First-principles data

BaMnFeP2 (space group I-4m2), (100) surface, 7.6 Å film by LDA (remark: doubtful: it includes the strain energy of another functional's geometry) → surface energy σ 1.3 J/m2
beta-TcCl3 by rVV10 → atomic volume 22 Å³/atom [experimental value: volume = 21.35 Å³/atom (100 K, diffraction)]
Ba6Mg6AsP5H6 (space group P31m) by GGA-PBEsol → directionally averaged hole effective mass (harmonic mean) 0.476 mₑ, mixing energy relative to BaMgAsH and BaMgPH in the P3m1 structure 0.494 meV/atom
VWN2 (space group P3m1) by r²SCAN+D3(BJ) → DOS near E_F (about ±0.4 eV) 0.415 states/eV per atom
TaNb2Mo3 (0 1 0) surface (space group Amm2), 8.0-Å-thick slab by r²SCAN+SOC → DOS near E_F (about ±0.2 eV) 0.937 states/eV per atom
α-PbO2-type GeO2 (space group Pbcn) by GGA-PBEsol → atomic volume 9 Å³/atom [experimental value: GeO2 (P42/mnm): volume = 9.22 Å³/atom (diffraction)]
SrCo2Ga3 (space group Cmcm), Ni-on-Co substitution, 1/8 substitution by r²SCAN (remark: doubtful: a missing or small moment may come from starting with too little spin, or none) → substitution energy -0.7 eV
VSn2S4Se2 (space group C2/m) by r²SCAN+D3(BJ) → ΔH_f -0.6 eV atom⁻¹
Mn8Si (space group I4/mmm), neutral Si-on-Mn antisite (next to 11 Mn and 1 Si), 27-atom cell by r²SCAN (remark: doubtful) → average nearest-neighbor outward relaxation at the defect site 0.023 Å, largest host-atom relaxation distance 0.080 Å
chalcopyrite CuAlS2, Sn-on-Cu substitution, 1/10 substitution by r²SCAN+D3(BJ)-ATM → total magnetic moment per cell 0.927 μB, largest on-site spin moment 0.196 μB
CaPb2SnS4 (space group P2/m) by MACE-MPA-0 (machine-learned potential) → atomic volume 26 Å³/atom
InAl2As3 (1 0 0) surface (space group Pmn21), 6.2-Å-thick slab by MS0 → calculated electronic band gap 0.8 eV